DFT results

hexagonal MoPZr (space group No. 189) was studied in r²SCAN, where its average volume per atom equals 16.0 Å³ per atom.

monoclinic Ga2Ni3O14Sr5 (space group No. 5) was studied in r²SCAN, where its average volume per atom equals 12.2 Å³ per atom.

cubic MnPd2Sn (space group No. 225) was studied in r²SCAN, where its average volume per atom equals 16.3 Å³ per atom. Measurements on it find a volume of 16.25 Å³/atom (diffraction).

Within r²SCAN, tetragonal CoDySi3 (space group No. 107) is found to have an average volume per atom of 15.4 Å³ per atom.

trigonal Cu5KTe3 (space group No. 156) was studied in r²SCAN+rVV10, where its average volume per atom equals 21.6 Å³ per atom.

Within r²SCAN, UNiC2 (space group P4/nmm) is found to have an average volume per atom of 11.2 Å³ per atom.

orthorhombic F2STh (space group No. 63) was studied in r²SCAN, where its average volume per atom equals 16.6 Å³ per atom.

tetragonal AsHfSi (space group No. 129) was studied in GGA-PBEsol, where its average volume per atom equals 17.2 Å³ per atom.

Within r²SCAN+rVV10, trigonal Bi2O6Pb (space group No. 162) is found to have an average volume per atom of 15.8 Å³ per atom.

Within r²SCAN, Cs2TlYF6 (space group Fm-3m) is found to have an average volume per atom of 22.4 Å³ per atom.

Within r²SCAN, trigonal AsInO6Ti (space group No. 163) is found to have an average volume per atom of 10.8 Å³ per atom.

Within r²SCAN, trigonal BHf2Pb2 (space group No. 164) is found to have an average volume per atom of 21.8 Å³ per atom.

Within r²SCAN+D4, YOI (space group P4/nmm) is found to have an average volume per atom of 23.9 Å³ per atom.

Within r²SCAN, monoclinic BaO3Po (space group No. 11) is found to have an average volume per atom of 19.2 Å³ per atom.

matlockite-type BiBrO was studied in r²SCAN+D4, where its average volume per atom equals 21.2 Å³ per atom. As measured, it has a volume of 20.64 Å³/atom (diffraction).

orthorhombic CGdGeRu2 (space group No. 63) was studied in r²SCAN, where its average volume per atom equals 15.7 Å³ per atom.